Crystal & Space group & Case & experiment & Theory & Remark & Result \\
\hline
V₃PO₇ & R3m, no. 160 & parallel spins & - & r²SCAN & - & maximum atom-resolved spin moment 1.517 μB \\
Fe₂Ni₅Pd₅ intermetallic & Pmmm, no. 47 & Pmmm atomic arrangement with 33% mixed pairs & - & r²SCAN & - & magnetic moment 0.95 μB per atom \\
Fe4As3PSe4 & P-1 & P-1 order with 50% unlike pairs & - & HSE & - & volumetric mass density 7.303 g cm⁻³; mean distance to the closest neighbouring atom 2.309 Å; unit-cell edge length a 6.410 Å; b-axis lattice constant 8.180 Å; c-axis lattice parameter 8.223 Å \\
copper manganese hafnium sulfide Cu₂MnHfS₄ & I4̄2m, no. 121 & ε_biax = +2% in the (010) plane & - & GGA-PBEsol & doubtful & reciprocal of the direction-averaged inverse hole effective mass 1.209 m0 \\
Cu₂CdGeS₃Te & Cm, no. 8 & - & - & HSE & - & unit-cell edge length a 8.088 Å; b-axis lattice constant 8.001 Å; c-axis lattice parameter 6.713 Å; volumetric mass density 5.042 g cm⁻³; mean distance to the closest neighbouring atom 2.346 Å; interaxial angle β in the conventional cell 125.6 ° \\
LuF3 & P63/mmc & on the lattice of NpF3 & - & GGA-PBEsol & - & theoretical Eg 5.99 eV \\
manganese aluminum telluride Mn₃AlTe₆ & Pm, no. 6 & P = 3 GPa & - & HSE & doubtful: the run may have ended in a false, metastable or unconverged electronic or spin state & maximum atom-resolved spin moment 4.091 μB \\
WRu₂Zn intermetallic & Fm3̄m, no. 225 & - & - & vdW-DF3-opt1 & - & incompressibility 280 GPa \\
ordered Zn₀.₅Hg₀.₅Se₀.₇₅S₀.₂₅ & Pm, no. 6 & - & - & r²SCAN & - & cell volume per atom 25.1 Å³/atom \\
CoPt₄Cu₃ intermetallic & P3m1, no. 156 & - & - & PET-OMat-S (machine-learned potential) & - & lowest ω_opt(Γ) (< 0 if imaginary) 29.83 cm^-1 \\
Ni2Cu & P2/m & - & - & EAM (force field) & - & cell volume per atom 11.2 Å³/atom \\
NpI₃ (neptunium(III) iodide) & - & sheet & - & HSE & - & magnetic moment 1.00 μB per atom \\
Au₃Sn intermetallic & Pmmn, no. 59 & - & - & r²SCAN & - & volumetric mass density 15.37 g cm⁻³; mean distance to the closest neighbouring atom 2.901 Å; unit-cell edge length a 5.163 Å; b-axis lattice constant 5.894 Å; c-axis lattice parameter 5.038 Å; mean distance d_avg of the 12 nearest atoms from the Au site 3.008 Å \\
CdSiH₆ & R3̄, no. 148 & - & - & r²SCAN & - & incompressibility 27 GPa \\
W₂TiSi₂C₅ & P3m1, no. 156 & - & - & LDA & - & theoretical Eg 0.00 eV \\
Li2RuO3 & Immm & - & - & LAK & - & electronic DOS in a window of about ±0.2 eV centered on the Fermi energy 0.208 states/eV per atom; spin polarization ratio near the Fermi energy -99.93 %; maximum atom-resolved spin moment 1.500 μB \\
TaGe₂ (tantalum digermanide) & Pnma, no. 62 & - & - & GGA-PBEsol & - & electronic DOS in a window of about ±0.4 eV centered on the Fermi energy 0.465 states/eV per atom \\
Mg₂PdAl intermetallic & P6₃/mmc, no. 194 & - & - & EAM (force field) & - & cell volume per atom 20.1 Å³/atom \\
cesium terbium fluoride Cs₃TbF₆ & Fm3̄m, no. 225 & - & volume 23.53 Å³/atom (diffraction) & GGA-PBEsol & - & cell volume per atom 24.3 Å³/atom \\
SiC (carborundum) & P3m1, no. 156 & - & SiC (phase not stated): refractive index 2.68 (average index) & mBJ & - & energy at which optical absorption first reaches 10 per micrometre 5.572 eV; R(589 nm) 18.64 %; index of refraction n for 589 nm light 2.519; 589 nm extinction coefficient 0.000; index of refraction n for 193 nm light 3.815; 193 nm extinction coefficient 0.719 \\
Cu₂PdAuSn₂ intermetallic & P4/nmm, no. 129 & - & - & rMS-RPBEl & doubtful: it includes the strain energy of another functional's geometry & formation energy -0.22 eV per atom \\
Ba2ZrGeO6 & P4/mmm & - & - & HSE & - & theoretical Eg 4.52 eV \\
indium gallium aluminum phosphide InGaAl₅P₇ & R3m, no. 160 & ε_biax = -1% in the (0001) plane & - & HSE & - & theoretical smallest valence-to-conduction band gap at the same k-point 2.443 eV; reciprocal of the direction-averaged inverse hole effective mass 0.388 m0; strain energy 2.569 meV/atom; mean in-plane stress σ∥ (positive = tensile) -1.967 GPa \\
KTi2PbO6 & C2/c & - & - & MACE-MPA-0 (machine-learned potential) & - & cell volume per atom 16.5 Å³/atom \\
HfZr₂S₅Te & P1, no. 1 & ε_biax = +2% in the (001) plane & - & HSE06+D3 & - & theoretical smallest valence-to-conduction band gap at the same k-point 1.969 eV; reciprocal of the direction-averaged inverse hole effective mass 0.834 m0; strain energy 8.621 meV/atom; mean in-plane stress σ∥ (positive = tensile) 2.668 GPa \\
lapieite (CuNiSbS₃) & - & (001) in-plane biaxial strain of +1%, no out-of-plane cell relaxation & - & SevenNet-l3i5+D3(BJ) (machine-learned potential) & doubtful: it relaxed to a cell whose proportions differ from the given one's by over 8% & strain energy 1.482 meV/atom; mean in-plane stress σ∥ (positive = tensile) 1.317 GPa \\
spinel ferrous orthotitanate & Fd3̄m, no. 227 & - & saturation moment per atom 0.0514 μB (spinel) & GGA-PBEsol & - & magnetic moment 1.14 μB per atom \\
Ba3SrGe2O8 & Amm2 & +1.5% shear strain between [100] and [010] & - & HSE & - & mean distance to the closest neighbouring atom 2.127 Å; minimum first-shell distance around O 1.855 Å; largest O–ligand distance in the first coordination shell 1.992 Å \\
Mg₂C₃ (dimagnesium tricarbide) & C2/m, no. 12 & - & - & HSE & - & theoretical Eg 2.36 eV \\
Hf2Sn3Te10 & P-3m1 & -2% biaxial strain in the (0001) plane & - & r²SCAN+D3(BJ) & - & cell volume per atom 31.2 Å³/atom \\
ordered Cd₀.₈Zn₀.₂S₀.₈Te₀.₂ & Imm2, no. 44 & - & - & LDA & doubtful: it includes the strain energy of another functional's geometry & formation energy -0.60 eV per atom \\
cesium sodium terbium chloride Cs₂NaTbCl₆ & Fm3̄m, no. 225 & - & - & PBEsol+SOC & - & magnetic moment 0.59 μB per atom \\